tetragonal Ga₂InP₃ (I4̄m2), under uniaxial strain of -1.2% in the [100] direction by PBEsol => electron band mass 0.10 mₑ
NiSi2 (Fm-3m) by PBEsol => lattice parameter along the a axis 5.391 Å, volumetric mass density 4.870 g/cc, average nearest-neighbour interatomic distance 2.334 Å, smallest first-neighbour distance of nickel 2.334 Å, maximum distance from Ni to its first-shell neighbors 2.334 Å; vs measured: a = 5.395 Å (fluorite), density = 4.828 g/cm³ (X-ray)
monoclinic MoNb₂S₈Ti (Cm) by PBEsol => ⟨d_NN⟩ (Mo site, 6-fold coordination) 2.407 Å
tetragonal O₆Pb₂SnTi (P4/mmm) by r2SCAN+rVV10 => calculated energy band gap 2.2 eV
hexagonal BiHg₂K₂Sb (P6̄m2) by MACE-MPA-0+D3(BJ) (machine-learned potential) (remark: doubtful: it relaxed to a cell whose proportions differ from the given one's by over 8%) => Hill-averaged shear modulus G_H 12.36 GPa, polycrystalline Young's modulus (Hill) 31.79 GPa, second-order elastic constant C11 54.11 GPa, second-order elastic constant C12 28.79 GPa, second-order elastic constant C13 15.23 GPa, second-order elastic constant C33 23.63 GPa
hexagonal CSi₃Ta₂V₃ (P6₃/mcm) by PBE => magnetic moment per atom 0.0 μ_B/atom
orthorhombic Ge₂O₆TiZr (Pmm2) by HSEsol => calculated direct band gap 3.124 eV
hexagonal BaCuP (P6₃/mmc) by PET-OMat-S (machine-learned potential) => atomic volume 24 Å³ per atom
tetragonal O₂SeW (P4/mmm) by PBE (remark: without LO-TO splitting) => highest-frequency Γ mode without LO–TO splitting 589 cm⁻¹
CuCd2GaS4 (I-42m), -3.6% biaxial strain in the (100) plane by PET-MAD-S 1.6 (machine-learned potential) => lowest zone-centre optic mode frequency (negative when imaginary) 52.34 cm⁻¹
orthorhombic MgO₃Zn₂ (Imm2), (001) biaxial strain, ε = +1% by PBE => lowest zone-centre optic mode frequency (negative when imaginary) 117.1 cm⁻¹, ε_∞ (isotropic average) 4.136, n_avg (long-wavelength limit, mean over directions) 2.034
tetragonal Fe₂Mn (I4/mmm), under uniaxial strain of -1.5% in the [110] direction by PET-OMat-S (machine-learned potential) => atomic volume 11 Å³ per atom
rhombohedral KLuS₂ (R3̄m), (101̄0) biaxial strain, ε = -3% by r2SCAN => atomic volume 24 Å³ per atom; vs measured: unstrained KLuS2 (R-3m): volume = 24.61 Å³/atom (301 K, diffraction)
LuCoTeSe (P3m1), on the lattice of ScCoTeSe by LDA => average nearest-neighbour interatomic distance 2.513 Å, ⟨d_NN⟩ (Lu site, 7-fold coordination) 2.815 Å
Rh2O3(II)-type In₂O₃, (001) biaxial strain, ε = +1.5% by SCAN => electron band mass 0.16 mₑ; vs measured: unstrained In2O3 (Ia-3): electron mass = 0.3 m_e (crystalline)
FeI₂, atomically thin sheet, +2% uniaxial strain along the shortest lattice vector by PBEsol => average nearest-neighbour interatomic distance 2.758 Å, geometric thickness (center to center of the outermost atoms) 3.186 Å, smallest first-neighbour distance of iron 2.758 Å, maximum distance from Fe to its first-shell neighbors 2.782 Å, in-plane lateral strain -0.464 %